With r2SCAN meta-GGA, we obtain for Sc3O4Br (space group Cmcm, orthorhombic) a density ρ of 4.11 g/cm3, a ΔE vs. competing phases of 28 meV atom⁻¹ and a cohesive energy of 6.63 eV/atom. With r2SCAN+rVV10, we obtain for Ca4Au3Bi (space group I4/mmm, tetragonal) a G-modulus of 26 GPa and a Young's modulus of 66 GPa. With DD-r2SCANH with spin-orbit coupling, we obtain for InAlTe3 (space group Cc, monoclinic) a computed bandgap energy of 1.63 eV. With r2SCAN+rVV10, we obtain for BaSb2 (space group P21/m) a formation energy E_f of the most favorable swap defect between two different elements of 2.24 eV. Calculations on a (010) slab of Y2ZrPd3Al3 (space group Amm2, orthorhombic) with r2SCAN+rVV10 yield a surface energy of 1.80 J/m^2. With HSE06 hybrid DFT, we obtain for AuBr3 (space group P21/c) a computed bandgap energy of 1.58 eV. Calculations on Tl2Fe2HfMo6O24 (space group P-1, triclinic) with r2SCAN+U yield a formation energy of -2.00 eV/atom. With r2SCAN meta-GGA, we obtain for GdMoB4 (space group Pbam, orthorhombic) a formation energy of -0.64 eV/atom. With r2SCANh, we obtain for LuBiO4 (space group P4212, tetragonal) a formation energy of -2.16 eV/atom. With r2SCAN meta-GGA, we obtain for V3GaC2 (space group P63/mmc) a cell volume per atom of 10.8 Å³/atom. Experiment gives Li2ZrO3 (C2/c) a smallest direct gap of 5.5 eV (powder, UV-vis diffuse reflectance). Calculations on Li2ZrO3 (space group C2/m, monoclinic) with HSE06 hybrid DFT yield a computed direct band gap of 5.85 eV and a computed band-gap energy (incl. SOC) of 5.78 eV. Calculations on La2SnTe (space group C2/c, monoclinic) with r2SCAN meta-GGA yield a formation energy of -1.43 eV/atom.